Simulation summary

| Compound | Symmetry | Functional | Calculated bandgap [eV] | expt. |
|---|---|---|---|---|
| Mn$_{3}$TiN$_{3}$ | Pmmm, No. 47 | r²SCAN | 0.00 | - |
| Mg$_{3}$O$_{2}$Se | Cmc2$_{1}$, No. 36 | r2SCAN+rVV10 | 3.19 | - |
| Li$_{2}$CdGe$_{3}$ | P3m1, No. 156 | r²SCAN | 0.00 | - |
| FeAl2Ge | I4mm | r²SCAN | 0.00 | - |
| ZnPtO$_{2}$ | Pbcm, No. 57 | r²SCAN | 1.64 | - |
| BeSi(AsO$_{4}$)$_{2}$ | P$\bar{4}$, No. 81 | HSE | 6.31 | - |
| In$_{4}$As$_{2}$S$_{3}$ | Cc, No. 9 | r2SCAN+rVV10 | 0.97 | - |
| Ag2MgSnSe4 | I-42m | HSE | 1.02 | - |
| K$_{5}$NaHg$_{3}$PbSn$_{2}$ | Amm2, No. 38 | HSE06 with spin-orbit coupling | 0.16 | - |
| MgSc2S4 | C2/m | r²SCAN | 0.70 | MgSc2S4 (Fd-3m): band gap = 3.0 eV (powder, 300 K, optical) |
| CaMo$_{3}$P | R$\bar{3}$m, No. 166 | r²SCAN | 0.00 | - |
| Sr$_{3}$La$_{2}$As$_{4}$ | Cmcm, No. 63 | r²SCAN | 0.00 | - |